{"compound": "ZnHgTi2O6", "space_group": "R3", "method": "BLYP", "B0 [GPa]": 125}
{"compound": "Al2S2Te", "space_group": "I41md", "method": "LDA", "B0 [GPa]": 31}
{"compound": "intermetallic ScZr4Mg", "space_group": "Cmmm, No. 65", "method": "r2SCAN", "remark": "doubtful: the cell is unstable against strain in DFT", "B0 [GPa]": 67}
{"compound": "platinum lead sulfide PtPbS", "space_group": "Pca2_1, No. 29", "method": "PBEsol", "B0 [GPa]": 118}
{"compound": "Ta4ZnGeC2", "space_group": "P-6m2", "method": "PET-OMAD-S (machine-learned potential)", "B0 [GPa]": 184}
{"compound": "barium molybdenum oxide BaMoO4", "space_group": "Cmcm, No. 63", "method": "LDA", "B0 [GPa]": 47, "experiment": "BaMoO4 (scheelite, I41/a): bulk modulus = 56 GPa (high-pressure synchrotron powder X-ray diffraction)"}
{"compound": "Sn5S4Te", "space_group": "R-3m", "method": "PET-OMat-S (machine-learned potential)", "B0 [GPa]": 52}
{"compound": "intermetallic LaCoAl5", "space_group": "P4/mmm, No. 123", "method": "r2SCAN", "B0 [GPa]": 88}
{"compound": "AsBeCdSb3Sn2", "space_group": "Cm, No. 8", "method": "MACE-MPA-0 (machine-learned potential)", "B0 [GPa]": 48}
{"compound": "intermetallic Zr2AuCd", "space_group": "P4mm, No. 99", "method": "PBEsol", "B0 [GPa]": 121}
{"compound": "NaCaScF6", "space_group": "P3", "method": "SevenNet-0 (machine-learned potential)", "B0 [GPa]": 87}
{"compound": "intermetallic BaPtZn", "space_group": "P6_3/mmc, No. 194", "method": "HSE06", "B0 [GPa]": 53}